{"formula": "Ni3InN", "sg": "Pm-3m", "xc": "DFT (PBEsol)", "calculated band gap [eV]": 0.00}
{"formula": "Al2Ga6Te3Se3S2", "sg": "Pm", "case": "at 6 GPa", "xc": "GLLB-SC", "calculated smallest direct gap [eV]": 1.155}
{"formula": "3C-SiC", "sg": "F-43m", "case": "+1.2% uniaxial strain along [110]", "xc": "Tersoff (force field)", "volume [Å³ per atom]": 10.2, "measured": "unstrained SiC (F-43m): volume = 10.35 Å³/atom (diffraction)"}
{"formula": "LaNi2Ge2", "sg": "I4/mmm", "xc": "PET-OMat-S (machine-learned potential)", "volume [Å³ per atom]": 17.5}
{"formula": "cubic GeTe", "xc": "DFT (PBEsol)", "calculated smallest direct gap [eV]": 0.163}
{"formula": "MoTiTe4", "sg": "P4/mmm", "case": "-1.5% biaxial strain in the (001) plane", "xc": "WC", "net moment [μB per atom]": 0.37}
{"formula": "CuAu-ordered In0.5Ga0.5P", "sg": "P-4m2", "xc": "DFT-LDA", "remark": "without LO-TO splitting", "top optical phonon [cm⁻¹]": 347, "measured": "In0.5Ga0.5P (alloy, F-43m): highest zone-centre phonon = 372 cm⁻¹ (infrared transmission)"}
{"formula": "ST12 Si", "xc": "DFT (PBE)", "lowest optical phonon at the zone centre (negative if imaginary) [cm⁻¹]": 103.6, "mean electronic relative permittivity": 23.09, "long-wavelength refractive index (mean over directions)": 4.805, "measured": "Si (Fd-3m): refractive index = 3.4 (rounded); Si (phase not stated): electronic permittivity = 12 (optical dielectric constant)"}